Calculated properties

Compound  Symmetry  System  Method  Remark  Result  measured
ordered Sn<sub>0.125</sub>Ge<sub>0.125</sub>Si<sub>0.75</sub>  P1, triclinic  P1 ordered phase, 67% dissimilar pairs  GFN1-xTB (tight binding)  -  calculated band gap E<sub>g</sub> 0.20 eV  -
ordered Ge<sub>0.2</sub>Si<sub>0.8</sub>C  I-4m2, tetragonal  +2.4% strain along [110], no Poisson relaxation  PBEsol  doubtful  harmonic average of the effective mass of holes over crystal directions 0.454 m0; E<sub>strain</sub> 7.169 meV/atom  -
HfSeTe  P2<sub>1</sub>/m, monoclinic  -  PBEsol  -  calculated band gap E<sub>g</sub> 0.00 eV  -
FeGa2Se4  I-42m  -  PBE  -  total magnetic moment per atom 0.00 μB/atom  -
Cs<sub>2</sub>AuInBr<sub>6</sub>  Fm-3m, cubic  2 GPa  PBE  -  a 10.93 Å; mass density 5.372 g cm⁻³; mean nearest-neighbor separation 2.958 Å; shortest Cs–neighbor distance in the first coordination shell 3.866 Å; longest Cs bond length in the first coordination shell 3.866 Å; relative change in volume ΔV/V<sub>0</sub> -6.311 %  -
CdPbSeTe  R3m, rhombohedral  -  HSE06@PBE  -  calculated minimum direct band gap 1.484 eV  -
CuPt-ordered InGaP2  R3m  -  PBE  -  V/N 24.1 Å3/atom  -
ordered Ge<sub>0.2</sub>Si<sub>0.8</sub>  C2/m, monoclinic  under uniaxial strain of +1% in the [010] direction  PBE  -  a 12.92 Å; lattice constant b 3.947 Å; unit-cell parameter c 9.537 Å; mass density 2.907 g cm⁻³; mean nearest-neighbor separation 2.378 Å; shortest Si–neighbor distance in the first coordination shell 2.367 Å  -
CaZrO<sub>3</sub>  P3m1, trigonal  -1% (0001) biaxial strain  SevenNet-l3i5+D3(BJ) (machine-learned potential)  -  V/N 12.6 Å3/atom  unstrained CaZrO3 (Pm-3m): volume 12.99 Å³/atom (diffraction)
ordered Hf<sub>0.5</sub>Zr<sub>0.5</sub>O<sub>2</sub>  P-4m2, tetragonal  -  PBE0  -  calculated minimum direct band gap 6.746 eV  -
ordered PtNiSi<sub>0.5</sub>Ge<sub>1.5</sub>  Pm, monoclinic  -1% (001) biaxial strain  PBE  -  electronic density of states near the Fermi level (within about 0.2 eV) 0.360 states/eV per atom  -
WTiV<sub>2</sub>O<sub>8</sub>  P2/m, monoclinic  8 GPa  revPBE  -  calculated band gap E<sub>g</sub> 0.00 eV  -